Simulation summary

Mg$_2$CaS$_3$ (Immm, #71); PBEsol; volume: 19.1 Å³/atom
Cs2LiAg3F6 (C2); r2SCAN; volume: 17.6 Å³/atom
Ga5As2Sb3 (R-3m); PBEsol; volume: 21.3 Å³/atom
inverse perovskite PbCa$_3$O; HSE06; volume: 22.8 Å³/atom [experiment: volume = 22.77 Å³/atom (diffraction)]
AlGa$_2$NP$_2$ (I-4m2, #119), -1.5% strain applied along the [001] axis; PBEsol+D3(BJ); volume: 16.5 Å³/atom
RbKCaSnO4 (P2/m), +1.5% biaxial strain in the (001) plane; PBEsol; volume: 15.5 Å³/atom
AlAgS$_2$ (P-4m2, #115), 1 GPa; PBEsol; volume: 20.4 Å³/atom [experiment: AlAgS2 (P3m1) at ambient pressure: volume = 18.14 Å³/atom (diffraction)]
PdSrO$_3$ (C2/m, #12), +2% equibiaxial strain in (010); PBEsol; volume: 13.7 Å³/atom
SrPbBrCl3 (Pmm2); AM05; volume: 29.4 Å³/atom
Mg4Te3Se (Pm-3m); PBEsol; volume: 24.5 Å³/atom
SrMg2H6 (P-31m), -0.75% biaxial strain in the (11-20) plane; HISS; volume: 12.8 Å³/atom
InIr$_2$Sc$_3$ (P4/mmm, #123); LDA; volume: 17.7 Å³/atom